| Compound | Symmetry | Case | Theory | Remark | Highest zone-center phonon frequency [cm⁻¹] | lab value |
|---|---|---|---|---|---|---|
| rhombohedral Sb | R-3m | - | r2SCAN | without LO-TO splitting | 157 | highest zone-centre phonon 155.8 cm⁻¹ (single crystal, 7 K, femtosecond pump-probe reflectivity) |
| fluorite-type CoSi<sub>2</sub> | - | +1.5% biaxial strain in (001), no Poisson relaxation | PBE | without LO-TO splitting | 314 | - |
| anatase TiO<sub>2</sub> | I4<sub>1</sub>/amd | uniaxial [001] strain of +2.4%, laterally clamped | Buckingham (force field) | without LO-TO splitting | 810 | unstrained TiO2 (anatase, I41/amd): highest zone-centre phonon 639 cm⁻¹ (powder, Raman) |
| stannite-type Cu<sub>2</sub>HgGeS<sub>4</sub> | - | ε<sub>biax</sub> = +0.75% in the (001) plane | PBEsol | without LO-TO splitting | 364 | - |
| La2NiZnSe6 | R-3 | - | PET-OMAD-S (machine-learned potential) | without LO-TO splitting | 229 | - |
| Au2 Th1 | P6/mmm | at a pressure of 6 GPa | r2SCAN | without LO-TO splitting | 154 | - |
| ordered Mg<sub>0.8</sub>Hg<sub>0.2</sub>O | Immm | - | LDA | without LO-TO splitting | 613 | - |
| Cu3 La1 S3 | R-3 | - | MACE-MPA-0 (machine-learned potential) | without LO-TO splitting | 299 | - |
| S3 Sb2 | R-3m | - | PET-OMAD-S+D3(BJ) (machine-learned potential) | without LO-TO splitting | 293 | - |
| H1 Li1 O1 | R3m | uniaxial strain ε = -4.5% along [0001] | PBEsol | without LO-TO splitting | 3558 | unstrained H1 Li1 O1 (P4/nmm): highest zone-centre phonon 3678 cm⁻¹ (powder, infrared absorption) |
| HfMoN2 | P-6m2 | - | PET-OMAD-S (machine-learned potential) | without LO-TO splitting | 556 | - |
| As8 Ga1 Sb7 | Pm | - | PET-MAD-S 1.6 (machine-learned potential) | without LO-TO splitting | 219 | - |
| Ge1 Pd1 Pt7 Si7 | Pm | - | SevenNet-0 (machine-learned potential) | without LO-TO splitting | 353 | - |
| SnTiO2Se | Pmm2 | - | SevenNet-0 (machine-learned potential) | without LO-TO splitting | 830 | - |
| Al2 B1 Ga1 N4 | P-6m2 | - | PBE+D3(BJ) | without LO-TO splitting | 966 | - |
| ordered SrHf<sub>0.5</sub>Ti<sub>0.5</sub>O<sub>3</sub> | Pmm2 | - | MACE-MPA-0 (machine-learned potential) | without LO-TO splitting | 776 | - |